* Rb2MoS4 (Pnma, orthorhombic), (1 0 0) face, outermost layer RbS2, subsurface S, half a layer of Mo and Rb, from the bulk band edges: HSE ionization potential 6.19 eV
* RbNa2TmF6 (R3, rhombohedral), oxygen substitutional on fluorine (O(F)), site 9b at 0.01 0.34 0.13: r2SCAN with HSE06 band edges (remark: 4f levels left out) (+2/+1) thermodynamic transition level above the valence band edge 0.95 eV, (+2/+1) thermodynamic transition level below the conduction band edge 7.57 eV, (+1/0) thermodynamic transition level above the valence band edge 1.71 eV, donor ionization energy (+1/0) 6.81 eV, acceptor ionization energy (0/-1) 4.76 eV, (0/-1) thermodynamic transition level below the conduction band edge 3.76 eV
* monoclinic HfO2 (P21/c, monoclinic), carbon–carbon complex (C(O)–C(O)): HSE (remark: C_O–C_O(+8) may not be converged; the host may rearrange around C_O–C_O(+8); a level of C_O–C_O may be missing) metastable (+8/+7) thermodynamic transition level above the valence band edge 0.67 eV, metastable (+8/+7) thermodynamic transition level below the conduction band edge 5.02 eV
* AgPb4O4Cl (P4/n), (001) surface, ending in half a plane of Cl over 4 Pb, from the bulk band edges: HSE ionization potential 5.99 eV
* FeCr2S4 (C2/m, monoclinic), (2 0 -1) face, outermost layer S, subsurface Cr: r²SCAN on-site magnetic moment μ of the outermost Cr atoms 2.68 μB, on-site magnetic moment μ of the outermost Fe atoms 3.38 μB
* Y2MgFeC (P4/mmm, tetragonal), (1 1 0) face, outermost layer half a layer of Y, subsurface MgFeC: r²SCAN vertical relaxation of surface yttrium (negative towards the centre of the slab) 0.03 angstrom
* 4H-SiC, boron–fluorine complex (B(Si)–F(C)): r²SCAN E_b for B(Si)^-1 + F(C)^+3 ⇌ (B(Si)-F(C))^+2 (positive = bound) 3.07 eV, E_b for B(Si)^-1 + F(C)^+1 ⇌ (B(Si)-F(C))^0 (positive = bound) 1.78 eV
* NiCr2O4 (Ima2, orthorhombic), Cr_Ni + Ni_Cr antisite pair, charge: 0: r2SCAN+U total energy change on exchanging the positions of two nearby atoms 1.42 eV
* In2GeS4 (C2/m, monoclinic), (1 1 0) face, outermost layer half a layer of Ge, subsurface S: r²SCAN directionally averaged tensile surface stress -0.1 N/m
* Ag, (1 1 0) face, outermost layer half a layer of Ag, subsurface Ag: r²SCAN surface energy γ 1.07 J/m2 [observed: Ag (Fm-3m): mean surface energy 1.14 J/m² (crystal-vapour)]
* BaIn2Se4 (Fddd), Mg on In's site, site 32h at 0.09 0.3 0.25: r2SCAN+rVV10 with HSE06 band edges (remark: further charges may be stable) number of unpaired electrons (q = 0) 1, number of unpaired electrons (q = -1) 0.00
* NiTi2S4 (C2/m), (20-1) surface, ending in S over Ti: r²SCAN work function 4.76 eV
* Hf3Ge2 (P4/mbm, tetragonal), (1 0 0) face, outermost layer half a layer of Hf, subsurface Ge: r²SCAN surface energy γ 2.01 J/m2
* Co2AlSi2 (P-3m1, trigonal), (0001) face, outermost layer Si, subsurface Co: r²SCAN vertical relaxation of surface silicon (negative towards the centre of the slab) -0.07 angstrom
* alpha-PbO: r2SCAN+rVV10 mean atomic volume 19.8 A^3/atom [observed: volume 19.84 Å³/atom (diffraction)]
* δ′-SrSiO3 (P21/c), O vacancy, site 4e at 0.4 0.63 0.55: r2SCAN with HSE06 band edges (remark: further charges may be stable) luminescence band width at room temperature for capture of an electron by the defect with charge +1 0.82 eV